First-principles data

tetragonal Br<sub>5</sub>Cs<sub>3</sub>Mn (No. 140) by GGA-PBEsol -> net magnetic moment μ 0.56 μB per atom
rhombohedral AlB<sub>5</sub>N<sub>6</sub> (No. 155), uniaxial strain ε = -0.8% along [11-20] by PBE+D3(BJ) -> computed E<sub>g</sub> (direct) 3.786 eV
monoclinic CaO<sub>3</sub>Zr (No. 8), biaxially strained by -0.8% in the (010) plane by MACE-MPA-0 (machine-learned potential) -> strain energy 0.865 meV/atom, average in-plane stress (tensile positive) -1.327 GPa
orthorhombic BNbRe (No. 69), uniaxial strain ε = +1.5% along [001] by GGA-PBE -> computed band gap 0.00 eV
tetragonal OSZr (No. 129), biaxially strained by -0.75% in the (001) plane by GGA-PBEsol -> electron effective mass 0.42 m0
NiAs-type BiRh by PET-OMat-S (machine-learned potential) -> enthalpy of formation -0.14 eV/atom
Nb3AsP2 (Cm), Cm order with 42% unlike pairs by GGA-PBEsol -> enthalpy of formation -0.99 eV/atom
ReSeTe, 2D sheet by r²SCAN -> density of states N(E) averaged over approximately E<sub>F</sub> ± 0.2 eV 0.665 states/eV per atom
cubic AsBa<sub>2</sub>LaO<sub>6</sub> (No. 225) by HSE06 -> computed band gap 5.55 eV
Ta2AlN3 (P-6) by GGA-PBE (remark: doubtful) -> density of states N(E) averaged over approximately E<sub>F</sub> ± 0.2 eV 0.087 states/eV per atom
GeSc2Se2Te2 (C2), C2 order by r2SCAN0 (remark: doubtful: it includes the strain energy of another functional's geometry) -> energy relative to the Imm2 ordering -10.94 meV/atom
rhombohedral ordered AlP<sub>0.5</sub>Sb<sub>0.5</sub> (No. 160), biaxially strained by -2% in the (0001) plane by r2SCAN+rVV10 -> average volume per atom 23.9 A^3/atom
4H-CSi (No. 186), uniaxially strained by +2.4% along [1-100], zero transverse strain by Vashishta (force field) -> strain energy 7.085 meV/atom, longitudinal stress in uniaxial tension (+) or compression (−) 8.874 GPa
tetragonal Cu<sub>2</sub>HfS<sub>4</sub>Zn (No. 82), uniaxial strain ε = +2% along [110] by GGA-PBEsol (remark: doubtful) -> directional harmonic mean hole mass ⟨1/m<sub>h</sub>*⟩⁻¹ 0.745 m0
tetragonal AsHLi<sub>4</sub> (No. 88), uniaxially strained by -2.25% along [001], zero transverse strain by GGA-PBEsol -> ⟨d<sub>NN</sub>⟩ 1.962 angstrom, minimum first-shell distance around H 1.852 angstrom, longest H–neighbour distance in the first coordination sphere 1.852 angstrom
tetragonal ordered Ba<sub>0.5</sub>Sr<sub>0.5</sub>Ti<sub>0.5</sub>Hf<sub>0.5</sub>O<sub>3</sub> (No. 82), biaxially strained by -1% in the (110) plane by GGA-PBEsol -> c lattice constant 7.990 angstrom, volumetric mass density 7.077 g/cm³, ⟨d<sub>NN</sub>⟩ 2.115 angstrom, minimum first-shell distance around Ti 1.942 angstrom, longest Ti–neighbour distance in the first coordination sphere 1.984 angstrom, (110) out-of-plane strain 0.616 %
orthorhombic Si<sub>3</sub>TiVZr (No. 38), strained +2.25% in shear between [001] and [010] by GGA-PBE -> computed band gap 0.00 eV
trigonal Cu<sub>2</sub>O<sub>4</sub>SiZn (No. 164) by SevenNet-l3i5 (machine-learned potential) -> single-crystal elastic constant C44 16.55 GPa
orthorhombic AgCrO<sub>4</sub>Si (No. 62) by PBE+U -> average volume per atom 11.7 A^3/atom
trigonal CuGaOSe (No. 156) by MACE-MPA-0 (machine-learned potential) -> enthalpy of formation -0.68 eV/atom
rock-salt AgCl, under 2 GPa pressure by GGA-PBE -> average volume per atom 21.3 A^3/atom; vs lab value: AgCl (Fm-3m) at ambient pressure: volume 21.33 Å³/atom (diffraction)
monoclinic ordered BaAl<sub>2</sub>As<sub>0.5</sub>P<sub>1.5</sub> (No. 4) by GGA-PBE -> minimum first-shell distance around As 2.521 angstrom, longest As–neighbour distance in the first coordination sphere 2.566 angstrom
MAX-phase CGaMo<sub>2</sub>, biaxially strained by -1.2% in the (11-20) plane by r²SCAN -> unit cell dimension a 3.045 angstrom, c lattice constant 12.91 angstrom, volumetric mass density 8.664 g/cm³, ⟨d<sub>NN</sub>⟩ 2.253 angstrom, minimum first-shell distance around Ga 2.720 angstrom, longest Ga–neighbour distance in the first coordination sphere 3.099 angstrom; vs lab value: unstrained CGaMo2 (MAX phase, P63/mmc): a = 3.01, c = 13.18 Å; unstrained CGaMo2 (P63/mmc): density 8.79 g/cm³ (theoretical density from lattice parameters)
TiGeO4 (R-3m) by SCAN (remark: doubtful) -> directional harmonic mean hole mass ⟨1/m<sub>h</sub>*⟩⁻¹ 2.007 m0
tetragonal AlIn<sub>5</sub>N<sub>6</sub> (No. 115), biaxially strained by +2.25% in the (001) plane by GGA-PBEsol -> strain energy 6.128 meV/atom, average in-plane stress (tensile positive) 3.076 GPa
trigonal Al<sub>2</sub>As<sub>2</sub>GaP (No. 156) by WC -> average volume per atom 22.1 A^3/atom
trigonal ordered Ga<sub>0.75</sub>Al<sub>0.25</sub>N (No. 156), uniaxial strain ε = +0.8% along [0001] by GGA-PBEsol -> directional harmonic mean hole mass ⟨1/m<sub>h</sub>*⟩⁻¹ 0.515 m0, strain energy 0.730 meV/atom, longitudinal stress in uniaxial tension (+) or compression (−) 2.774 GPa
orthorhombic GeMgO<sub>2</sub> (No. 36), uniaxially strained by +1.5% along [010], zero transverse strain by rev-vdW-DF2 -> electron effective mass 0.42 m0
monoclinic Cd<sub>6</sub>STe<sub>6</sub>Zn (No. 8), biaxially strained by +0.5% in the (100) plane by Stillinger-Weber (force field) -> average volume per atom 31.9 A^3/atom
rhombohedral ordered Zr<sub>0.25</sub>Ti<sub>0.75</sub>N (No. 166) by SevenNet-l3i5 (machine-learned potential) -> average volume per atom 10.2 A^3/atom
rhombohedral ordered Cd<sub>0.625</sub>Zn<sub>0.375</sub>S<sub>0.125</sub>Se<sub>0.875</sub> (No. 160) by PET-OMat-S (machine-learned potential) -> lowest zone-center optical phonon frequency (negative if imaginary) 19.13 cm⁻¹
C15 Mn<sub>2</sub>Zr by PET-OMat-S (machine-learned potential) -> average volume per atom 14.5 A^3/atom